When Al4Sb3Bi (space group Pmm2) is calculated with MACE-MPA-0 (machine-learned potential), the formation energy is -0.10 eV/atom. We ran DFT (r2SCAN) on PbPd<sub>2</sub>Lu<sub>2</sub> (space group P4/mbm) and found that its formation energy is -0.87 eV/atom. When Ni<sub>3</sub>RuGe<sub>2</sub>Si<sub>2</sub> (space group Pm) is calculated with DFT (PBEsol) (remark: doubtful: it includes the strain energy of another functional's geometry), the formation energy is -0.45 eV/atom. We ran DFT (PBE) on Pd<sub>4</sub>Mn<sub>8</sub>B (space group Fd-3m) and found that its formation energy is 0.26 eV/atom. When wolframite-type scandium tantalate (space group P2/c) is calculated with DFT (PBE), the formation energy is -3.19 eV/atom. When bismuth nickelate (BiNiO<sub>3</sub>) (space group P4mm) is calculated with DFT (LDA) (remark: doubtful: it includes the strain energy of another functional's geometry), the formation energy is -1.07 eV/atom. When Na<sub>5</sub>PH<sub>2</sub> (space group P4/mmm) is calculated with PBE+D3(BJ), the formation energy is -0.19 eV/atom. When SrZrPd2P2 (space group R3m) is calculated with PET-OMat-S (machine-learned potential), the formation energy is -0.78 eV/atom. We ran PBE+U on zircon-type lutetium orthovanadate (space group I4<sub>1</sub>/amd) and found that its formation energy is -3.21 eV/atom. When PdNi7 (space group Pmmm) is calculated with SevenNet-0 (machine-learned potential), the formation energy is 0.04 eV/atom. When GaIn<sub>2</sub>P<sub>3</sub> (space group P3m1) is calculated with DFT (r2SCAN), the formation energy is -0.39 eV/atom. We ran PET-OMat-S (machine-learned potential) on Ni<sub>12</sub>PdFe<sub>2</sub>Mn (space group R-3m) and found that its formation energy is -0.06 eV/atom. We ran DFT (PBEsol) on GeZr<sub>2</sub>O<sub>6</sub> (space group I4/mmm) and found that its formation energy is -2.66 eV/atom. We ran PBE+U on Ca2NiF6 (space group Cmce) and found that its formation energy is -3.56 eV/atom. When GaSc<sub>2</sub>N<sub>3</sub> (space group C2/m) is calculated with DFT (PBEsol), the formation energy is -1.40 eV/atom. We ran revPBE on Na2NbAsO6 (space group R32) and found that its formation energy is -1.55 eV/atom. We ran DFT (PBE) on Mg2TiMnO6 (space group P4/mmm) (remark: not the ground state) and found that its formation energy is -2.12 eV/atom. We ran MACE-MPA-0 (machine-learned potential) on Ni<sub>2</sub>CaGe<sub>2</sub> (space group I4/mmm) and found that its formation energy is -0.55 eV/atom. When Ru<sub>2</sub>Ta (space group Fd-3m) is calculated with PET-OMAD-S (machine-learned potential), the formation energy is -0.07 eV/atom. We ran PBE+U on BaSr2MnO5 (space group I4/mcm) and found that its formation energy is -2.71 eV/atom. When 2H-tungsten disulfide is calculated with rev-vdW-DF2, the formation energy is -0.97 eV/atom. As measured, it has a formation enthalpy of -259.4 kJ/mol (thermochemical tables). We ran WC on ZnGePAs (space group R3m) (remark: doubtful: it includes the strain energy of another functional's geometry) and found that its formation energy is -0.05 eV/atom. We ran DFT (PBE) on SnAg (space group P-6m2) and found that its formation energy is 0.10 eV/atom. When Co<sub>2</sub>CuMo (space group P4/mmm) is calculated with WC (remark: doubtful: it includes the strain energy of another functional's geometry), the formation energy is 0.18 eV/atom.